Simulation summary

Crystal  Space group  System  Method  Computed bandgap energy [eV]  expt.
AgGeBi  P3m1  on the lattice of AuGeBi  LDA  0.00  -
ordered In$_{0.25}$Ga$_{0.75}$N  Cm  -  HSE06  2.19  In0.25Ga0.75N (alloy, wurtzite, P63mc): band gap = 2.71 eV (film, spectroscopic ellipsometry)
Ga$_2$NP  Cm  -  HSE06+D3(BJ)  0.00  -
CaWS4  I41/a  -  HSE06  1.70  -
GeSi4C5  Imm2  -  PBEsol  1.24  -
BeHg$_2$STe$_2$  P3m1  -  LDA  0.00  -
Cs$_2$TeN$_2$  R$\bar{3}$m  -  HSE06  2.30  -
Ba$_2$InO$_3$F  P4/nmm  under biaxial strain of +2% in the (001) plane  evGW@r2SCAN  4.15  unstrained Ba2InO3F (P4/nmm): band gap = 4.28 eV (powder, diffuse reflectance)